Simulation summary

According to LAK, Lu₃Pt₂NiBi₃ (Imm2) (remark: doubtful: it includes the strain energy of another functional's geometry) has a ΔEf of -0.8 eV/atom.

According to r²SCAN, antifluorite Sr₂Si has a cell volume per atom of 37 Å3/atom. Experimentally, Sr2Si (Pnma) has a volume of 33.35 Å³/atom (diffraction).

At the GLLB-SC level, tetragonal perovskite BaTiO₃ shows a theoretical direct band gap of 4.070 eV. When it is measured, the smallest direct gap is 3.05 eV (tetragonal, single crystal, 298 K, from k^2 extrapolation, optical absorption edge).

At the DFT-LDA level, CoIr₂ (P3̄m1) (ε_biax = +2% in the (0001) plane) shows a theoretical VBM–CBM gap of 0.0 eV.

At the GGA-PBEsol level, Sb₂TlP₃ (P6̄m2) shows a cell volume per atom of 27 Å3/atom.

At the MACE-MPA-0 (machine-learned potential) level, VW2 (Fmmm) (+1.6% biaxial strain in the (001) plane, other dimensions held) shows an E(ε) − E(0) of 17.62 meV per atom and a half-trace of the in-plane stress tensor (compression negative) of 10.93 GPa.

According to GGA-PBE, Si₅GeN₈ (Pm) (ε_biax = +3% in the (001) plane) has a d_max from N to its first coordination shell of 1.868 Å and a perpendicular strain ε⊥ along the (001) normal of -2.155 %.

At the GGA-PBE level, a sheet of HfReS2Se2 shows a mean density of states in a window of roughly ±0.2 eV centred on EF of 0.263 states/eV per atom.

At the SevenNet-l3i5 (machine-learned potential) level, BaAl₂TiO₆ (R32) shows a cell volume per atom of 11 Å3/atom.

According to GGA-PBEsol, Mn2CoNi (Pmmm) (+1% biaxial strain in the (001) plane) has a cell volume per atom of 11 Å3/atom.

At the LDA (VWN) level, a 2D form of VO₂ shows a magnetic moment per atom of 0.2 Bohr magnetons per atom.

According to MACE-MPA-0 (machine-learned potential), AlYO₃ (P3m1) (remark: doubtful: it relaxed to a cell whose proportions differ from the given one's by over 8%) has a G_Hill of 43.47 GPa, a VRH-averaged elastic modulus E of 111.0 GPa, an elastic stiffness coefficient c11 of 259.8 GPa, an elastic stiffness coefficient c12 of 105.3 GPa, an elastic stiffness coefficient c13 of 28.99 GPa and an elastic stiffness coefficient c33 of 73.78 GPa.